- Mg<sub>2</sub>CdZn<sub>3</sub>Se<sub>6</sub> [P3m1, no. 156], biaxially strained by +1% in the (11-20) plane: mBJ calculated bandgap energy 2.4 eV
- BaPbTiSnO6 [P42/mmc]: DFT-PBE ρ 7.468 g/cm3, nearest-neighbor distance averaged over all atoms 2.175 Å, a 5.757 Å, c-axis length 8.145 Å
- ordered PdGe<sub>0.5</sub>Si<sub>0.5</sub> [Pmn2<sub>1</sub>, no. 31]: SevenNet-l3i5 (machine-learned potential) formation energy from the elements -0.5 eV per atom
- B2 CoAl, biaxially strained by -1% in the (001) plane: PET-OMat-S (machine-learned potential) atomic volume 11 Å3/atom
- Rb3YF6 [I4/mmm]: PBE+U atomic volume 24 Å3/atom [lab value: volume 20.16 Å³/atom (diffraction)]
- Sc<sub>4</sub>IrCuAl<sub>2</sub> [R-3m, no. 166], biaxially strained by -0.5% in the (0001) plane: DFT-PBE density of states within about 0.2 eV of the Fermi energy 0.599 states/eV per atom, energy difference ΔE with respect to the unstrained lattice 0.668 meV atom⁻¹, average in-plane normal stress (+ tensile, − compressive) -1.102 GPa
- Mn2CuZn [P4/mmm], on the lattice of Mn2AuZn: DFT-PBEsol net spin moment 0.0 μB per atom
- Cr2MoCN2 [No. 38]: DFT-PBEsol a 2.662 Å, lattice constant b 2.743 Å, c-axis length 14.15 Å, ρ 7.710 g/cm3, nearest-neighbor distance averaged over all atoms 2.047 Å, minimum first-shell coordination distance d<sub>min</sub> of N 2.036 Å
- TiNbMoSi<sub>6</sub> [P2, no. 3], biaxially strained by +1.2% in the (001) plane: WC atomic volume 14 Å3/atom
- ordered In<sub>0.75</sub>Ga<sub>0.25</sub>Te [P3m1, no. 156]: PBE+D3(BJ) (remark: doubtful: the gap is so narrow that the bands may be crossed or inverted) calculated bandgap energy 0.1 eV
- HfN [P6<sub>3</sub>/mmc, no. 194]: DFT (LDA) density of states within about 0.2 eV of the Fermi energy 0.259 states/eV per atom
- Ni<sub>2</sub>Cu<sub>2</sub>N [P4/mmm, no. 123], -0.8% [110] uniaxial strain: DFT-PBEsol calculated bandgap energy 0.0 eV